crystal; symmetry; case; functional; volume [Å³/atom]; observed
cubic RuSe2; No. 205; -; SevenNet-l3i5 (machine-learned potential); 18; volume = 17.41 Å³/atom (diffraction)
hexagonal diamond Si; -; -0.5% strain applied along the [1-100] axis; PET-OMat-S (machine-learned potential); 20; unstrained Si (Fd-3m): volume = 20.02 Å³/atom (diffraction)